Simulation summary

Cd3Hg3Zn2Se8 (Cmm2), neutral Zn vacancy (site 1 of 2), 32-atom cell, from the pure elements by DFT-LDA (remark: doubtful: it includes the strain energy of another functional's geometry) -> formation energy 3.13 eV
CaMg2PAs (P3m1), neutral P antisite on the As site, 45 atoms per supercell by r2SCAN meta-GGA -> mean outward shift of the defect site's first shell of neighbours -0.032 Å, largest shift of a host atom 0.041 Å
MnPd2O6 (P-31m), neutral Pd vacancy, 27 atoms per supercell by rVV10 -> computed gap between filled and empty levels 0.000 eV
CoAu5, (101) film, thickness ≈ 11 Å, indexed as {331} in the underlying cubic cell, Zn substituted for the outermost Au by r2SCAN meta-GGA -> net magnetic moment 0.33 μB per atom
potassium dithiomolybdate (C2/c) by SOGGA -> computed widest gap near the Fermi level 2.041 eV, computed gap between filled and empty levels 2.041 eV
Zr3Ti2NbSn2Pb (Amm2) by OFR2 (remark: doubtful: it includes the strain energy of another functional's geometry) -> formation energy -0.34 eV per atom
Mg2Zn3S4Te (Cm), neutral Mg vacancy (3-fold site), 30-atom cell, from the pure elements by r2SCAN meta-GGA -> formation energy 4.70 eV
RuPdP (F-43m) by DFT (PBEsol) -> bulk modulus 236 GPa
Sn2Pt3S2Se8 (P3m1), neutral Se interstitial, 45-atom supercell, elemental reference states by rVV10 -> formation energy 1.39 eV
BaHfSe3 (Cmcm) by HISS+SOC -> mean electron effective mass 0.26 electron masses
SrSiBi2O8 (P-3) by r2SCAN meta-GGA -> mean electron effective mass 0.35 electron masses
Zr3Hf2TiGe2P (Amm2) by r2SCAN meta-GGA -> volume 18.6 Å³ per atom
BaMg3La2 (P4/mmm), neutral La vacancy, 24 atoms per supercell by r2SCAN meta-GGA -> density of states within about 0.4 eV of the Fermi level 1.018 states/eV per atom
KOsOCl4 (C2/m), sheet, 1 layer by rVV10 (remark: doubtful) -> density of states within about 0.2 eV of the Fermi level 0.711 states/eV per atom, spin polarisation near the Fermi level -47.01 %, largest spin moment on one atom 0.216 μB
ZrCoPt2 (I4/mmm) by r²SCAN+rVV10 -> volume 15.4 Å³ per atom
EuNiSi2 (Cmcm) by PBEsol+U+SOC (remark: not the ground state) -> net magnetic moment 1.74 μB per atom
Pt3In (C2/m), Ge replacing In, 1/8 substitution by DFT (PBEsol) -> density of states within about 0.4 eV of the Fermi level 0.638 states/eV per atom
Sc3Ni4Ge2Si2 (Immm), neutral Ge antisite on the Si site, 33 atoms per supercell by r2SCAN meta-GGA -> density of states within about 0.4 eV of the Fermi level 0.478 states/eV per atom
CdHg4Te5 (I-4m2), In substituting for Hg (site 2 of 2), 12.5% In by DFT (PBEsol) -> computed gap between filled and empty levels 0.000 eV
Ti3Pt2NiGe3(11-20) surface (P3m1), 6.2 Å thin film by DFT-LDA -> work function 4.26 eV
ordered Ca2NCl0.5I0.5 (R-3m) by SOGGA (remark: doubtful: it includes the strain energy of another functional's geometry) -> formation energy -1.45 eV per atom
ordered Hf0.5Ti0.5ZrO (Pm) by MACE-MPA-0 (machine-learned potential) -> bulk modulus 184 GPa
Mg2Cd3SSe4 (R3m), (11-20) surface, 8.4 Å film by HISS -> ionization potential 6.81 eV
TiAl6 (C2/m), neutral Al vacancy (next to 10 Al and 2 Ti), 56-atom cell by HISS -> density of states within about 0.4 eV of the Fermi level 0.442 states/eV per atom
scandium digermanide (Cmcm) by HISS -> computed band gap 0.00 eV [lab value: band gap = 0 eV (a metal, no gap)]
Ti5Sb(010) surface (Cmmm), 19.5 Å thin film by HSE06 hybrid DFT (remark: doubtful: it includes the strain energy of another functional's geometry) -> surface energy 2.30 J/m²
YCuOSe (P4/nmm) by DFT (PBEsol) -> volume 15.8 Å³ per atom
Zr2PtGa2(100) surface (P4/mbm), 9.7 Å thin film by r2SCAN meta-GGA -> work function 3.58 eV
ordered Ga0.875Al0.125P0.375As0.625 (Cm), S replacing As (site 4 of 5), 1/10 substitution by r2SCAN meta-GGA -> lattice constant a 13.08 Å, lattice constant b 3.991 Å, lattice constant c 13.59 Å, mean distance from the doped site to its 4 nearest neighbours 2.449 Å, change in volume per atom 0.078 %
copper tungstate(001) surface (P21/c), 5.3 Å thin film by N12 (remark: not the ground state; doubtful: it includes the strain energy of another functional's geometry) -> surface energy 0.24 J/m²
CaNiIn4(110) surface (Cmcm), 8.5 Å thin film by r2SCAN meta-GGA -> surface energy 0.91 J/m²
HfPt3Pd4(010) surface (Immm), 4.0 Å thin film by r2SCAN meta-GGA -> work function 4.90 eV